Crystal & Symmetry & System & Theory & Cell volume per atom [Å³/atom] & experiment \\
\hline
In3S4 & Fd-3m & +1% biaxial strain in the (001) plane & PBEsol & 23.9 & unstrained In3S4 (Fd-3m): volume 22.02 Å³/atom (diffraction) \\